Computed values

DD-RSH-CAM run on Cd5 Mg1 S6 (Cm), under biaxial strain of -3.6% in the (010) plane, other dimensions fixed finished: calculated band gap = 3.19 eV
hybrid DFT (HSE06) run on F6 Mn1 Pb1 (R-3) finished: calculated band gap = 4.03 eV
GW (G₀W₀@PBEsol) run on LiAg3I4 (I-42m) finished: calculated band gap = 3.17 eV
r²SCAN+rVV10 run on ordered RhAsSe0.75S0.25 (R3) finished: calculated band gap = 1.15 eV
DFT-PBEsol run on RuAl2 (I4/mmm), +2.25% uniaxial strain along [001] finished: calculated band gap = 0.00 eV; vs observed: unstrained RuAl2 (Fddd): band gap = 0.3 eV (polycrystal, 95% dense, Arrhenius fit of resistivity above 500 K)
hybrid DFT (HSE06) run on Hf2 N2 Sc1 (Immm) finished: calculated band gap = 0.00 eV
BLYP run on magnesium orthostannate (Cmc2_1), pressurized to 5 GPa finished: calculated band gap = 2.48 eV
hybrid DFT (HSE06) run on ordered In0.4Al0.6P0.2As0.8 (I-4m2), pressurized to 4 GPa finished: calculated band gap = 1.93 eV
AM05 run on Ge1 Nb1 Pd1 (I4mm) finished: calculated band gap = 0.00 eV
DFT (r2SCAN) run on BaMgAl3 (I-4m2), -1% uniaxial strain along [100] finished: calculated band gap = 0.00 eV
hybrid DFT (HSE06) run on Sc1 Sn1 Te1 (P4/nmm), under biaxial strain of +1% in the (001) plane, other dimensions fixed finished: calculated band gap = 0.00 eV
HISS run on SnSiP2 (I-42d) finished: calculated band gap = 0.00 eV
vdW-DF3-opt2 run on lanthanum yttrium oxide (P-3m1), pressurized to 2.5 GPa finished: calculated band gap = 3.94 eV
hybrid DFT (HSE06) run on Cu1 Pd1 (R-3m) finished: calculated band gap = 0.00 eV; vs observed: Cu1 Pd1 (Pm-3m): band gap = 0 eV (metallic, no gap)
PBEsol0 run on Hf1 Se4 Sn1 (Cm) finished: calculated band gap = 1.73 eV
r²SCAN+D4 run on ordered BaSe0.25Te0.75 (Pmmm), (001) in-plane biaxial strain of -0.8% finished: calculated band gap = 1.95 eV